First-principles data

Within HSE06@PBE, a P$_{As}$ center (site 1 of 4) in GaAl$_5$As$_6$ (Pmm2) (1 of 12 replaced) is found to have a theoretical largest eigenvalue gap in the neighborhood of the Fermi level of 2.087 eV and a theoretical energy gap between occupied and unoccupied states of 2.087 eV.
Within PBEsol, a neutral Al-on-Ga antisite in GaAlO3 (R-3) (40-atom cell) is found to have a mean outward NN displacement Δr around the defect of -0.051 angstrom and a largest displacement of a host atom of 0.064 angstrom.
Within r²SCAN, the (001) surface of Mo (Im-3m) (11.1 Å film) is found to have a theoretical band-gap energy of 0.00 eV. Measurements on bulk Mo (Im-3m) find a band gap of 0 eV (a metal, no gap).
A (11$\bar{2}$0) slab of NaAgClBr (R3m) (6.2 Å thin film) was studied in PBE, where its IP equals 5.54 eV.
Within PBEsol, MnIn$_2$O$_4$ (Fd$\bar{3}$m) is found to have a cell parameter a of 9.013 angstrom. Measurements on MnIn2O4 (Fd-3m) find a = 9.007 Å (powder).
Within PBEsol, a (101) film of CuO (about 8 Å thick, with Se for the outermost O) (remark: doubtful: the cells may be in different spin or electronic states, so their differences needn't come from the stated change) is found to have a DOS within ~0.2 eV of E$_F$ of 0.445 states/eV per atom, a spin polarization near E$_F$ of 5.59 % and a highest spin magnetic moment among all atomic sites of 0.295 Bohr magnetons.
A neutral P-on-Ga antisite (site 2 of 6) in Ga3PAs2 (P3m1) (36-atom cell, from the pure elements) was studied in WC (remark: doubtful: it includes the strain energy of another functional's geometry), where its defect formation enthalpy ΔH$_f$ equals 2.55 eV.
A (11-20) film of MgTe (about 9 Å thick, with S for the outermost Te) was studied in PBEsol, where its IP equals 6.07 eV.
SnGeSi$_4$ (C222$_1$) was studied in r²SCAN, where its volume per atom equals 22.7 Å^3/atom.
A (0001) film of LaAl3 (about 9 Å thick, with Au for the outermost Al) was studied in LDA, where its DOS within ~0.2 eV of E$_F$ equals 0.651 states/eV per atom.
The (10-10) surface of SnGe (P63mc) (11.2 Å film, hydrogen-capped) was studied in PBEsol, where its theoretical band-gap energy equals 0.44 eV.
Within PBE, PbSi5 (P3m1) is found to have a DOS within ~0.4 eV of E$_F$ of 0.151 states/eV per atom.
Within HSE06@PBE, a nanosheet of 3R-MoSe$_2$ (thickness of 3 layers) (remark: doubtful) is found to have an IP of 5.12 eV.
A (110) slab of TiMoFe$_2$ (P4/mmm) (8.3 Å thin film) was studied in EAM (force field), where its E$_{surf}$ equals 1.98 J/m².
Within PET-OMat-S+D3(BJ) (machine-learned potential), ordered In$_{0.75}$Ga$_{0.25}$Te$_{0.5}$Se$_{0.5}$ (Cm) is found to have a G$_{Hill}$ of 12.80 GPa, a modulus of elasticity (Hill average) of 32.62 GPa and a Poisson's ratio (Voigt–Reuss–Hill average) of 0.274.
A (100) slab of CaCo$_2$P$_2$ (I4/mmm) (3.8 Å thin film) was studied in LDA, where its DOS within ~0.2 eV of E$_F$ equals 0.916 states/eV per atom and its highest spin magnetic moment among all atomic sites equals 0.000 Bohr magnetons.
Within PBE, a Si$_{N}$ center in Hf$_2$N$_2$S (P6$_3$/mmc) (1 of 12 replaced) is found to have a cell parameter a of 3.659 angstrom, a c of 12.87 angstrom, an average of the 4 shortest interatomic distances from the doping site of 2.531 angstrom and a ΔV$_{atom}$/V$_{atom}$ of 4.469 %.
Zr$_2$TiNb$_3$ (P$\bar{6}$m2) was studied in PBEsol, where its volume per atom equals 18.8 Å^3/atom.
A N$_{C}$ center in HfNbC$_2$ (R$\bar{3}$m) (1 of 14 replaced) was studied in PBE, where its DOS within ~0.4 eV of E$_F$ equals 0.314 states/eV per atom.
A V$_{C}^{0}$ center (next to 6 Mo) in NbW$_2$Mo$_2$C$_5$ (P3m1) (relative to the pure elements, supercell of 40 atoms) was studied in PBEsol, where its defect formation enthalpy ΔH$_f$ equals 2.16 eV.
Within PBEsol, a (11-20) film of CrNiTe2 (about 8 Å thick, with Se for the outermost Te) is found to have a DOS within ~0.2 eV of E$_F$ of 0.739 states/eV per atom, a spin polarization near E$_F$ of 33.44 % and a highest spin magnetic moment among all atomic sites of 3.275 Bohr magnetons.
A (11$\bar{2}$0) slab of ordered Ta$_{0.5}$Nb$_{0.5}$C (P$\bar{6}$m2) (9.0 Å thin film) was studied in PBE (remark: doubtful: it includes the strain energy of another functional's geometry), where its E$_{surf}$ equals 2.59 J/m².
Within PET-MAD-S 1.6 (machine-learned potential), a (100) slab of ordered AlP$_{0.2}$As$_{0.8}$ (I$\bar{4}$m2) (8.0 Å thin film) is found to have an E$_{surf}$ of 0.86 J/m².
Within revPBE+D3(BJ), the (11-20) surface of In2GaAl2P5 (R3m) (8.0 Å film) is found to have an IP of 5.57 eV.
Within PBE, a Mo$_{Ti}$ center in B2 TiZn (Pm$\bar{3}$m) (1 of 16 replaced) is found to have a substitutional energy of 1.20 eV.
Within PBE, a C$_{N}$ center (site 2 of 3) in Hf$_5$TiN$_6$ (P$\bar{3}$m1) (dopant: C, 16.7%) is found to have a cell parameter a of 3.196 angstrom, a c of 15.58 angstrom, an average of the 6 shortest interatomic distances from the doping site of 2.218 angstrom and a ΔV$_{atom}$/V$_{atom}$ of 1.229 %.
Within SevenNet-l3i5 (machine-learned potential), In$_6$P$_2$Sb$_3$As (Pmm2) is found to have a polycrystalline longitudinal sound velocity of 3.652 km s⁻¹, a shear sound speed (polycrystalline) of 1.912 km s⁻¹ and a Θ$_D$ (elastic) of 200.9 K.
Within PBEsol, a (100) slab of SrPbHf$_2$O$_6$ (I$\bar{4}$2m) (5.7 Å thin film) is found to have a mean NN distance of 2.052 angstrom, a distance between the top and bottom atomic planes of the slab of 4.387 angstrom and a closest atom–atom distance of 1.893 angstrom.
A (100) slab of SrCu$_2$Sb$_2$ (P4/nmm) (11.5 Å thin film) was studied in PBE+D3(BJ) (remark: doubtful: it includes the strain energy of another functional's geometry), where its E$_{surf}$ equals 0.92 J/m².
Within r²SCAN, a V$_{Mg}^{0}$ center in Sr$_2$MgReO$_6$ (Fm$\bar{3}$m) (40-site supercell) (remark: doubtful) is found to have a DOS within ~0.4 eV of E$_F$ of 0.161 states/eV per atom, a spin polarization near E$_F$ of 69.53 %, a total spin magnetic moment of the cell of 1.998 Bohr magnetons and a highest spin magnetic moment among all atomic sites of 0.228 Bohr magnetons.
Within PBEsol, FeNi$_3$Si$_2$ (Amm2) is found to have a theoretical band-gap energy of 0.00 eV.
Within PBEsol, a (111) slab of cubic EuF$_2$ (10.0 Å thin film) is found to have an E$_{surf}$ of 0.37 J/m².